DFT results

Formula  Symmetry  System  Method  Calculated smallest direct gap [eV]  measured
cubic gallium arsenide  -  -  HSE06@PBE  1.264  band gap 1.42 eV (cubic, direct)
Al5 As1 P4  I-4, tetragonal  -2% isotropic strain within the (001) plane  HSE06@PBE  2.428  -
As1 Bi1 S1 Te2  R3m, rhombohedral  with the lattice vectors of BiSbSTe2  GW (G0W0 from PBE)  0.272  -
MgZn3O4  P3m1  -1.5% biaxial strain in the (10-10) plane  DFT (PBEsol)  0.962  Mg0.25Zn0.75O (alloy, wurtzite, P63mc): band gap 3.8 eV (film, 300 K, optical absorption)